First-principles data

DSH run on triclinic F3O4PPb3 [P1] finished: computed direct gap Eg,dir = 6.875 eV
HSE06 run on monoclinic PRuSe [P21/c] finished: computed direct gap Eg,dir = 1.505 eV
LDA run on monoclinic Ga3Se2Te [Cm] finished: computed direct gap Eg,dir = 0.566 eV
LDA+U run on Li2TiF6 [P-31m] finished: computed direct gap Eg,dir = 5.160 eV
HSE06 run on Ba2InO3Br [P4/nmm] finished: computed direct gap Eg,dir = 3.804 eV
HSE06 run on trigonal S2Se4Sn2Zr [P-3m1], in the Sn2TiS2Se4 lattice finished: computed direct gap Eg,dir = 1.434 eV
HSE06 run on orthorhombic Ag2CsF3 [Immm] finished: computed direct gap Eg,dir = 3.274 eV
HSE06+D3(BJ) run on trigonal Mo2S7SeW2 [P3m1] finished: computed direct gap Eg,dir = 1.841 eV, hole effective mass (harmonic mean over directions) = 0.743 m_e, polycrystalline shear modulus in the Voigt-Reuss-Hill approximation = 58.49 GPa, Young's modulus (Voigt–Reuss–Hill average) = 139.7 GPa, single-crystal elastic constant C11 = 273.8 GPa, single-crystal elastic constant C12 = 60.30 GPa
PBEsol run on bixbyite indium(III) oxide [Ia-3], under biaxial strain of -1.2% in the (001) plane finished: computed direct gap Eg,dir = 1.081 eV; vs lab value: unstrained In2O3 (Ia-3): band gap = 2.89 eV
HSE06 run on monoclinic Ge2S3SeSn2 [Cm], under biaxial strain of +2% in the (001) plane finished: computed direct gap Eg,dir = 0.266 eV
HSE06 run on monoclinic Hf4O9Sn [C2] finished: computed direct gap Eg,dir = 4.711 eV, hole effective mass (harmonic mean over directions) = 2.212 m_e
HSE06 run on double perovskite strontium aluminum tantalate [Fm-3m], at p = 10 GPa finished: computed direct gap Eg,dir = 5.279 eV
WC run on trigonal CdHgMg2Te4 [P3m1], under biaxial strain of -1% in the (0001) plane finished: computed direct gap Eg,dir = 0.644 eV
r2SCAN+D3(BJ) run on orthorhombic ZnTa2O6 (zinc tantalate) [Imm2] finished: computed direct gap Eg,dir = 3.462 eV; vs lab value: ZnTa2O6 (Pbcn): band gap = 4.36 eV
HSE06 run on Y2ZrO5 [Cmc21], on the lattice of Bi2ZrO5 finished: computed direct gap Eg,dir = 4.794 eV
HSE06 run on monoclinic ordered K0.4Li0.6I [C2/m], +5.4% shear deformation between [001] and [010] finished: computed direct gap Eg,dir = 4.891 eV, E_strained − E_unstrained = 2.101 meV atom⁻¹, shear stress τ = 0.352 GPa
HSE06 run on In2H2I3Br [Fmm2] finished: computed direct gap Eg,dir = 1.671 eV
vdW-DF3-opt2 run on defect chalcopyrite CdAl2Te4 [I-4] finished: computed direct gap Eg,dir = 1.634 eV
DD-RSH-CAM run on orthorhombic Al3AsBP3 [Pmm2], under biaxial strain of +1.5% in the (001) plane finished: computed direct gap Eg,dir = 1.580 eV
WC run on tetragonal Br5GaK4 [I4] finished: computed direct gap Eg,dir = 3.300 eV
SCAN0 run on trigonal AlBP2 [P3m1], +2% uniaxial deformation along [11-20] finished: computed direct gap Eg,dir = 2.825 eV
HSE06 run on monoclinic CdO16W4Zn3 [P2], in the MgZn3W4O16 lattice finished: computed direct gap Eg,dir = 4.455 eV
TASK run on orthorhombic Ga2Se3 (digallium triselenide) [Pnma], in the Sb2Se3 lattice finished: computed direct gap Eg,dir = 1.690 eV; vs lab value: unstrained Ga2Se3 (α, sphalerite, F-43m): smallest direct gap = 2.1 eV
DD-r2SCANH run on orthorhombic ordered Sc0.5Al0.5N [Pmc21] finished: computed direct gap Eg,dir = 3.796 eV
optB88-vdW run on monoclinic Al2InN4Sc [C2/m], at p = 6 GPa finished: computed direct gap Eg,dir = 2.115 eV
DD-r2SCANH run on tetragonal Ag2HgI4 [I-42m] finished: computed direct gap Eg,dir = 2.810 eV; vs lab value: Ag2HgI4 (I-4): band gap = 2.45 eV (nanostructure, diffuse reflectance)
HSE06 run on trigonal N2SrZn2 [P-3m1] finished: computed direct gap Eg,dir = 1.673 eV; vs lab value: band gap = 1.6 eV (powder)
PBEsol run on Tl2MgSiS4 [I-42m], on the lattice of K2MgSiS4 finished: computed direct gap Eg,dir = 0.726 eV
RS-DDH run on trigonal ordered In0.5Ga0.5Se [P3m1], +1.5% shear deformation between [11-20] and [0001] finished: computed direct gap Eg,dir = 1.412 eV
HSE06 run on monoclinic AlBiO3 [C2/m], under biaxial strain of -1% in the (001) plane finished: computed direct gap Eg,dir = 4.154 eV, E_strained − E_unstrained = 1.304 meV atom⁻¹, average in-plane stress (tensile positive) = -1.666 GPa
HSE06 run on orthorhombic As2Mg [Pna21] finished: computed direct gap Eg,dir = 2.047 eV
HSE06 run on tetragonal MgO3Zn2 [I4/mmm] finished: computed direct gap Eg,dir = 4.434 eV; vs lab value: MgO3Zn2 (alloy, P63mc): band gap = 3.99 eV (film, optical transmission)